As measured, CdGeAs2 (I-42d) has a formation enthalpy of -64.8 kJ/mol. At the r2SCAN level, chalcopyrite cadmium germanium arsenide shows a formation energy of -0.15 eV per atom.
According to r2SCAN, GaGeNbO6 [I-4] has a formation energy of -2.25 eV per atom.
Experimentally, In2Se3 (hexagonal) has a formation enthalpy of -326.4 kJ/mol (298 K). At the optB86b-vdW level, In2Se3 (indium(III) selenide) [Cm] shows a formation energy of -0.49 eV per atom.
In the lab, GaSe (P-6m2) shows a formation enthalpy of -159 kJ/mol (298 K). According to r2SCAN+rVV10, delta-gallium selenide has a formation energy of -0.68 eV per atom.
At the r2SCAN+rVV10 level, PtSnS4 [R-3m] shows a formation energy of -0.47 eV per atom.
At the r2SCAN level, V6O7 [Fm-3m] shows a formation energy of -2.37 eV per atom.
At the r2SCAN level, MoGe [P213] shows a formation energy of -0.07 eV per atom.
According to r2SCANh, LiGaTi2O6 [R3] has a formation energy of -2.88 eV per atom.